r2SCAN meta-GGA gives AlGa2InSb4 in P-42m (+1% (001) biaxial strain) a lowest optical phonon at the zone centre (negative if imaginary) of 49.64 cm⁻¹.
SG4 predicts that ordered Ba0.5Ca0.5As in P-6m2 (+1% uniaxial deformation along [1-100]) has a lowest optical phonon at the zone centre (negative if imaginary) of 92.38 cm⁻¹.
As measured, BaSe3 (P-421m) has a thermal conductivity of 1.07 W/(m K) (polycrystal, 295 K, total thermal conductivity of a semiconductor). r2SCAN meta-GGA gives barium triselenide in Cmcm a lowest optical phonon at the zone centre (negative if imaginary) of 46.67 cm⁻¹, a mean lattice thermal conductivity at 300 K of 0.702 W/(m K) and a mean lattice thermal conductivity at 300 K with a single isotope of each element of 0.703 W/(m K).
HSE06+D3(BJ) predicts that Ga4S2SeTe in Cm (-1% (100) biaxial strain) has a lowest optical phonon at the zone centre (negative if imaginary) of 59.94 cm⁻¹.
HSE06 hybrid DFT gives aluminum monotelluride in Fm-3m (-0.75% uniaxial deformation along [001]) a lowest optical phonon at the zone centre (negative if imaginary) of 126.7 cm⁻¹.
HSE06 hybrid DFT predicts that scheelite-type CaMoO4 in I41/a (+0.5% biaxial strain in the (110) plane) has a lowest optical phonon at the zone centre (negative if imaginary) of 113.5 cm⁻¹.
r2SCAN meta-GGA predicts that Cd2MgTe6Zn3 in Pmm2 has a lowest optical phonon at the zone centre (negative if imaginary) of 28.62 cm⁻¹, a mean lattice thermal conductivity at 300 K of 5.337 W/(m K) and a mean lattice thermal conductivity at 300 K with a single isotope of each element of 5.473 W/(m K).
GGA-PBEsol gives BaCoNiAs2 in I-4m2 (on the lattice of BaCoNiP2) a lowest optical phonon at the zone centre (negative if imaginary) of 118.1 cm⁻¹.
r2SCAN meta-GGA predicts that Co4GaTi in F-43m (using the LuCo4Ga cell parameters) (remark: doubtful) has a lowest optical phonon at the zone centre (negative if imaginary) of 70.70 cm⁻¹.
GGA-PBEsol predicts that nickel metasilicate in R-3 (uniaxial strain ∥ [0001]: -2.25%, transverse dimensions constant) has a lowest optical phonon at the zone centre (negative if imaginary) of 214.3 cm⁻¹.
HSE06 hybrid DFT predicts that K2Mg2O7Si2 in P-31m (under an applied pressure of 4.5 GPa) has a lowest optical phonon at the zone centre (negative if imaginary) of 144.1 cm⁻¹.
HSE06 hybrid DFT predicts that O5Sc2Sn in Cmc2_1 has a lowest optical phonon at the zone centre (negative if imaginary) of -133.4 cm⁻¹.